Computed values

Q: What does MACE-MPA-0+D3(BJ) (machine-learned potential) give for BiBrCdS2 (No. 12)?
A: The E_form is -0.76 eV atom⁻¹.

Q: What does DFT (PBE) give for ordered Mg0.375Cd0.125Zn0.5Se (No. 156)?
A: The E_form is -0.88 eV atom⁻¹.

Task: estimate the DFT-LDA result for a 2D slab of Se4SnTi (No. 10) (2 ML) (remark: doubtful).
Answer: Fermi-level density of states 0.219 states/eV per atom

Q: What does DFT (PBEsol) give for the (010) surface of GaAl2P3 (Imm2) (17.4 Å film)?
A: The γ_surf is 1.03 J/m².

Q: What does PBE+D3(BJ) give for Ba2O9Sn3Sr (No. 164)?
A: The atomic volume is 14.4 Å3/atom.

Q: What does r2SCAN+D3(BJ)-ATM give for the neutral point defect Ti_{Mg} in a sheet of magnesium titanium trioxide (MgTiO3) (30-atom cell, μi = μi(pure element)) (remark: doubtful: it includes the strain energy of another functional's geometry)?
A: The ΔEf is 0.72 eV.

Q: What does DFT-LDA give for the point defect N_{S} (next to 3 In) in ordered In0.5Ga0.5S0.5Se0.5 (No. 160) (1 of 8 replaced) (remark: doubtful: the moment doesn't fit the electron count, so bands are partly filled on this k-mesh)?
A: The total spin moment ms of the cell is 0.852 μ_B and the maximum local spin moment is 0.473 μ_B.

Q: What does DFT (r2SCAN) give for the point defect Ge_{Cu} in CuNi (No. 221) (25% Ge doping)?
A: The average DOS within approximately ±0.4 eV of the Fermi level is 0.570 states/eV per atom.

Task: estimate the PET-OMat-S (machine-learned potential) result for the neutral point defect Va_{P} (next to 4 In) in AlAs3In5P2Sb (No. 1) (36-atom cell, μi = μi(pure element)).
Answer: ΔEf 2.09 eV

Task: estimate the DFT-LDA result for a sheet of VCr2Se2Te4 (C2/m) (1 layer) (remark: doubtful).
Answer: work function φ 5.07 eV

Q: What does DFT (PBE) give for Al6P2As3Sb (Cm)?
A: The average electron effective mass is 0.18 m₀.

Q: What does DFT-LDA give for AgIO4 (No. 88)?
A: The atomic volume is 12.6 Å3/atom.
In the lab, it shows a volume of 14.51 Å³/atom (diffraction).

Task: estimate the DFT (PBEsol) result for ordered Hf0.5Ti0.5Si (010) (No. 26) (10.2-Å-thick slab).
Answer: γ_surf 2.62 J/m²

Q: What does DFT (PBEsol) give for a neutral N vacancy (next to 1 Al) in In2AlN3 (Imm2) (30-atom cell, from the pure elements)?
A: The ΔEf is 2.25 eV.

Q: What does hybrid DFT (HSE06) give for LaO6Sc2Y (No. 146)?
A: The calculated largest energy gap near the Fermi level is 5.827 eV and the calculated electronic gap between occupied and empty levels is 5.827 eV.

Q: What does DFT (PBEsol) give for a (110)-oriented film of HfRu (t ≈ 9 Å, outermost Hf atoms replaced with Zr)?
A: The average DOS within approximately ±0.2 eV of the Fermi level is 0.712 states/eV per atom.